B3LYP gives VTaO5 (I4mm) (on the lattice of TaNbO5) a calculated band gap of 1.5 eV.

PBE+D3(BJ) predicts that WTaS4 (P-6m2) (-1% biaxial strain in the (0001) plane) has a volume of 18 Å³/atom.

DFT-LDA predicts that IrRuTi2O8 (Cmm2) (-3% uniaxial strain along [010], other dimensions held) has a density of states within about 0.4 eV of the Fermi level of 0.426 states/eV per atom and a largest spin moment on one atom of 0.004 μB.

GGA-PBE predicts that TiPbBa2O6 (P4mm) has a lattice constant a of 5.858 Å, a lattice constant c of 4.345 Å, a density of 6.968 g/cm³ and a mean distance to the nearest neighbour of 2.161 Å.

vdW-DF-C09 predicts that ordered In0.5Ga0.5N (P3m1) (at 8 GPa) has a volume of 13 Å³/atom.

PET-MAD-S 1.6 (machine-learned potential) gives Mo2AlCuO8 (P2) a volume of 10 Å³/atom.

GGA-PBEsol predicts that TaNSe (C2/m) has a calculated smallest direct gap of 0.459 eV.

r2SCAN meta-GGA gives yttrium sesquioxide (R-3c) (remark: doubtful: it includes the strain energy of another functional's geometry) an energy relative to the Ia-3 structure of 49.54 meV/atom.

PET-OMAD-S (machine-learned potential) predicts that HfNb3N4 (P-6m2) (-2.25% biaxial strain in the (10-10) plane) has a volume of 10 Å³/atom.

BLYP predicts that Nb2SrC2 (P2/m) (+2% biaxial strain in the (010) plane) has a volume of 19 Å³/atom.

In the lab, unstrained MnB2 (C32, P6/mmm) shows a = 3.008 Å. In the lab, unstrained MnB2 (hexagonal, P6/mmm) shows a density of 5.3 g/cm³ (298 K). GGA-PBEsol gives manganese diboride (P6/mmm) (+0.75% biaxial strain in the (0001) plane) a lattice constant a of 3.012 Å, a lattice constant c of 2.876 Å, a density of 5.627 g/cm³, a mean distance to the nearest neighbour of 1.911 Å, a shortest distance from Mn to its first shell of neighbours of 2.256 Å and a longest distance from Mn to its first shell of neighbours of 2.256 Å.

Experiment gives Zn2CuAs2O8 (P-1) a volume of 12.06 Å³/atom (diffraction). MACE-MPA-0 (machine-learned potential) gives stranskiite (Zn2CuAs2O8) a volume of 13 Å³/atom.

r2SCAN meta-GGA gives HfSnO2S (P4/mmm) (at 4 GPa) a lattice constant a of 4.040 Å, a lattice constant c of 5.079 Å, a density of 7.235 g/cm³, a mean distance to the nearest neighbour of 2.291 Å, a shortest distance from S to its first shell of neighbours of 2.540 Å and a longest distance from S to its first shell of neighbours of 2.857 Å.

GGA-PBEsol predicts that Al4SbPAs2 (Pm) has a shortest distance from As to its first shell of neighbours of 2.451 Å and a longest distance from As to its first shell of neighbours of 2.508 Å.

GGA-PBEsol predicts that scandium orthoaluminate (R3c) (+1.5% biaxial strain in the (0001) plane) has an energy relative to the unstrained cell of 6.160 meV/atom and a mean in-plane stress, positive in tension of 6.946 GPa.

MACE-MPA-0 (machine-learned potential) gives Ga4ScBN6 (P3m1) (remark: without LO-TO splitting) a highest zone-center phonon frequency of 973 cm-1.

GGA-PBE gives Al8Cu3Co (C2) a density of states within about 0.4 eV of the Fermi level of 0.381 states/eV per atom.

GGA-PBE gives PbGe4SiN8 (C2/m) (remark: doubtful) a hole mass (harmonic mean over directions) of 0.762 m_e.

PET-MAD-S 1.6 (machine-learned potential) gives GaIn3P3Sb (Pm) a shear modulus (Hill average) of 29.45 GPa, a Young's modulus (Hill average) of 75.81 GPa, a Poisson's ratio (Hill average) of 0.287, a Vickers hardness (empirical estimate) of 4.446 GPa, a longitudinal speed of sound in a polycrystal of 4.469 km/s and a transverse speed of sound in a polycrystal of 2.442 km/s.

PET-MAD-S 1.6 (machine-learned potential) gives CsLiCrO4 (F-43m) (+3% biaxial strain in the (111) plane) a lowest optical phonon at the zone centre (negative if imaginary) of 28.50 cm⁻¹.

GGA-PBE gives GaHg2Ni3 (P4/mmm) (-0.75% uniaxial strain along [110]) a lattice constant a of 2.975 Å, a lattice constant c of 9.948 Å, a density of 12.20 g/cm³, a mean distance to the nearest neighbour of 2.613 Å, a shortest distance from Ga to its first shell of neighbours of 2.485 Å and a longest distance from Ga to its first shell of neighbours of 2.499 Å.

r2SCAN+rVV10 predicts that hafnium(IV) telluride (P-3m1) (+2% biaxial strain in the (0001) plane) has an energy relative to the unstrained cell of 6.717 meV/atom and a mean in-plane stress, positive in tension of 1.739 GPa.

rev-vdW-DF2 predicts that orthorhombic silicon(IV) selenide (Ibam) (+1.5% biaxial strain in the (001) plane, other dimensions held) has a hole mass (harmonic mean over directions) of 1.314 m_e.

r2SCAN meta-GGA gives W2NbTaO8 (Cmm2) (+1% biaxial strain in the (010) plane) a lattice constant a of 7.040 Å and a lattice constant c of 5.746 Å.

DFT-LDA predicts that TaBiPb2O6 (P4/mmm) has a density of 10.21 g/cm³, a mean distance to the nearest neighbour of 2.210 Å, a lattice constant a of 4.176 Å, a lattice constant c of 8.397 Å and a mean distance from the Pb site to its 12 nearest neighbours of 2.960 Å.

GGA-PBE predicts that AlB5P6 (Cm) (+1.6% uniaxial strain along [100], other dimensions held) (remark: doubtful) has a mean electron effective mass of 0.34 m_e.

optB88-vdW gives Sr2TiNbO6 (P4/mmm) a volume of 13 Å³/atom.

AM05 predicts that NbVO4 (Cmmm) (-1% biaxial strain in the (100) plane) has a density of states within about 0.2 eV of the Fermi level of 0.579 states/eV per atom, a spin polarisation near the Fermi level of 83.19 % and a largest spin moment on one atom of 1.501 μB.

GGA-PBE gives ordered In0.5Al0.5N (P3m1) (-3% biaxial strain in the (0001) plane) an energy relative to the unstrained cell of 23.26 meV/atom and a mean in-plane stress, positive in tension of -9.636 GPa.

DFT-LDA gives ordered Ta0.5Nb0.5N (P3m1) (remark: doubtful: it includes the strain energy of another functional's geometry) a formation energy of -1.1 eV/atom.

LAK gives Sc5In2GaN8 (Cm) (-0.75% uniaxial strain along [100]) a mean electron effective mass of 0.48 m_e.

SevenNet-0 (machine-learned potential) predicts that SnPbOF2 (Pmmn) has a volume of 19 Å³/atom.